Calculated properties

Experimentally, Co (Fm-3m) has a mean surface energy of 1.95 J/m² (solid-vapour, near melting point). We ran PBE on the (111) surface of Co (space group Fm-3m) (10.0 Å film) (remark: doubtful) and found that its surface energy is 2.48 J/m2.
When L10-ordered GaMn(110) surface (film 9.6 angstroms in thickness) is calculated with LDA (remark: doubtful: it includes the strain energy of another functional's geometry), the surface energy is 2.03 J/m2.
We ran PBE+D3 on a two-dimensional (2D) nanosheet of Bi$_{3}$SbSe$_{3}$Te$_{3}$ (space group Pm) (1-layer) (remark: doubtful) and found that its ionization potential is 5.69 eV.
We ran WC on ordered K$_{0.8}$Na$_{0.2}$Cl (space group R-3m) and found that its volume is 29.0 Å³/atom.
In the lab, bulk GaSb (zinc blende, F-43m) shows a band gap of 0.72 eV (300 K, optical absorption). When gallium antimonide-I(110) surface (film 17.6 angstroms in thickness) is calculated with r2SCAN, the computed smallest direct gap is 0.662 eV.
When Al$_{2}$Zn(001) surface (space group Immm) (film 4.2 angstroms in thickness) is calculated with PBEsol, the surface energy is 1.09 J/m2.
As measured, ZrO2 (phase not stated) has an electron affinity of 2.4 eV. When anatase-type zirconium dioxide(100) surface (film 10.1 angstroms in thickness) is calculated with AM05, the electron affinity is 2.79 eV.
Experimentally, BN (F-43m) has an electronic permittivity of 4.5 (zincblende) and a refractive index of 2.1 (zincblende, 300 K). Experimentally, BN (hexagonal layered (hBN), P63/mmc) has a size of the birefringence of 0.9 (single crystal, at 250 nm, optically negative, imaging spectroscopic ellipsometry). We ran PBE on c-boron nitride and found that its mean electronic relative permittivity is 4.614, its long-wavelength refractive index (mean over directions) is 2.148 and its birefringence (extraordinary less ordinary index) is 0.000.
Measurements on C (Fd-3m) find a band gap of 5.5 eV (diamond, bulk). We ran PBE on C (carbon) (space group Fd-3m) and found that its computed widest gap near the Fermi level is 4.124 eV and its computed gap between filled and empty levels is 4.124 eV.
When the (11-20) surface of NaKCl2 (space group R-3m) (8.5 Å film) is calculated with PBE, the electron affinity is 1.70 eV.
When Co$_{6}$VTiN$_{2}$ (space group Fm-3m) is calculated with LDA, the density of states within about 0.4 eV of the Fermi level is 1.230 states/eV per atom, the spin polarisation near the Fermi level is 13.78 % and the largest spin moment on one atom is 1.338 μB.
We ran LDA on chalcopyrite copper gallium selenide(110) surface (film 5.9 angstroms in thickness) and found that its ionization potential is 5.61 eV.
When a two-dimensional (2D) nanosheet of 2H-niobium diselenide (3-layer-thick film) is calculated with LDA, the cleavage energy is 0.38 J/m2.
When a sheet of GeSb2STe3 (space group R3m) (1 layer) is calculated with r²SCAN+rVV10 (remark: doubtful), the electron affinity is 4.19 eV.
When ZnSnP2 (I-42d) is measured, a = 5.65, c = 11.3 Å (chalcopyrite, 298 K). When chalcopyrite zinc tin phosphide is calculated with PBEsol, the lattice constant a is 5.622 Å and the lattice constant c is 11.28 Å.
When ordered Zn$_{0.75}$Cd$_{0.25}$Te (space group P-43m) is calculated with LDA (remark: doubtful: it includes the strain energy of another functional's geometry), the formation energy is -0.35 eV/atom.